compound, space group, case, expt., functional, remark, result
Ga4 In4 N12 Sc1 Y3, P3m1, -, -, GGA-PBEsol, without LO-TO splitting, maximum zone-center phonon frequency (no LO-TO splitting) 606 cm^-1
ordered AlP0.25Sb0.75, Pmm2, biaxially strained by +2% in the (001) plane, -, GGA-PBEsol, -, strain-induced change in total energy 5.590 meV/atom; average in-plane stress (tensile positive) 1.654 GPa
Ag2 Cu1 Sn1, Pm, -, -, GGA-PBEsol, -, electronic density of states near the Fermi level (within about 0.2 eV) 0.272 states/eV per atom
C1 Hf1 W1, P3m1, -, -, GGA-PBEsol, -, lowest zone-center optical phonon frequency (negative if imaginary) 118.1 cm^-1
ordered In0.5Ga0.5P0.5As0.5, P-4m2, -, -, GGA-PBE, -, mean atomic volume 25 Å3/atom
AlSb, P-6m2, -, "AlSb (phase not stated): band gap = 1.6 eV (indirect, approximate absorption edge, optical absorption)", rSCAN, -, calculated band gap 0.0 eV
Ge2 Si1, Pnnm, -, -, GGA-PBE, -, lowest zone-center optical phonon frequency (negative if imaginary) 55.82 cm^-1
ordered Sn0.5Si0.5O2, F-43m, under 1.5 GPa, -, GW (G0W0@LDA), -, calculated minimum vertical band gap 6.308 eV
Cu, -, under 10 GPa, "Cu (Fm-3m) at ambient pressure: volume = 11.79 Å³/atom (293 K, diffraction)", DFT-LDA, -, mean atomic volume 11 Å3/atom
HfO2, P42/nmc, -, HfO2 (P21/c): highest zone-centre phonon = 773 cm⁻¹ (Raman scattering), DFT-LDA, without LO-TO splitting, maximum zone-center phonon frequency (no LO-TO splitting) 681 cm^-1
KNaMg2As2, P4mm, "+3% biaxial strain in the (100) plane, other dimensions held", -, GGA-PBEsol, -, electron effective mass 0.11 mₑ
ordered Na0.5Li0.5Cl, P4/mmm, -, -, GW (G0W0@PBE), -, calculated minimum vertical band gap 8.376 eV
Ba2TiSnO6, P4/mmm, -0.5% biaxial strain in the (001) plane, -, GGA-PBE, -, electron effective mass 0.29 mₑ
As1 Ta1, I41md, -, "a = 3.437, c = 11.646 Å (tetragonal NbAs-type, 300 K, powder XRD)", GGA-PBEsol, -, crystal density 12.44 g/cc; average nearest-neighbor distance 2.597 Å; unit cell dimension a 3.432 Å; lattice parameter c 11.60 Å; avg. NN distance at the As site (6 neighbors) 2.603 Å
HfNbWC3, P3m1, -, -, MACE-MPA-0 (machine-learned potential), -, c44 207.2 GPa; νH 0.281; aggregate compressional wave velocity VP 6.847 km/s; polycrystalline transverse sound velocity 3.782 km/s; Debye temperature ΘD from the average sound velocity 558.5 K
ZrTa2WN4, Cmmm, at 3 GPa, -, WC, -, calculated band gap 0.0 eV
Al2AsSb, P-4m2, -, -, r²SCAN, -, heat of formation -0.4 eV per atom
L12 Nb3Si, -, -, -, r²SCAN, doubtful: the cell is unstable against strain in DFT, c11 106.9 GPa; c12 223.9 GPa; c44 76.95 GPa
Cs2AgGaCl6, P4/mmm, -, -, GGA-PBEsol, -, heat of formation -1.4 eV per atom
Cl1 Cu4 N1, P-43m, -, -, GGA-PBEsol, -, crystal density 5.322 g/cc; average nearest-neighbor distance 1.855 Å; unit cell dimension a 4.559 Å; avg. NN distance at the Cl site (4 neighbors) 2.153 Å
TiTe2, Pa-3, -, TiTe2 (P-3m1): volume = 26.76 Å³/atom (diffraction), GGA-PBEsol, -, mean atomic volume 26 Å3/atom
ordered Sn0.5Ge0.5O2, Cmmm, +2.25% shear deformation between [100] and [001], -, HSE06@PBE, -, calculated minimum vertical band gap 2.770 eV
Al4SbP3, P-43m, -1% uniaxial strain along [001], -, HSE06@PBE, -, calculated minimum vertical band gap 1.170 eV
Sr3SO6, Cmcm, at 2 GPa, -, rSCAN, -, electron effective mass 0.55 mₑ
ordered Ba0.5Ca0.5SnO3, Pm, -, -, MACE-MPA-0 (machine-learned potential), -, mean atomic volume 14 Å3/atom
Mg1 S2 Sn1, P4/nmm, -, -, PBE0@PBE, -, calculated minimum vertical band gap 2.312 eV
Cu3 In7 Ni4, P3m1, under 5 GPa, -, GGA-PBE, doubtful, electronic density of states near the Fermi level (within about 0.4 eV) 0.750 states/eV per atom
ordered SrS0.25Se0.75, R-3m, uniaxial strain ∥ [11-20]: -1%, -, PET-OMat-S (machine-learned potential), -, mean atomic volume 30 Å3/atom
Au1 Cu1 Sn2, P-3m1, uniaxial strain ∥ [0001]: +1.2%, -, r2SCAN+D3(BJ), -, calculated band gap 0.0 eV
hcp Ta, P63/mmc, -, -, GGA-PBEsol, -, electronic density of states near the Fermi level (within about 0.2 eV) 1.294 states/eV per atom
Li7 Nb1 O6, R3, biaxially strained by +2% in the (10-10) plane, -, GGA-PBEsol, doubtful, electron effective mass 2.57 mₑ
ordered Cd0.5Mg0.5Pt2, P-6, -, -, LAK, -, electronic density of states near the Fermi level (within about 0.2 eV) 0.437 states/eV per atom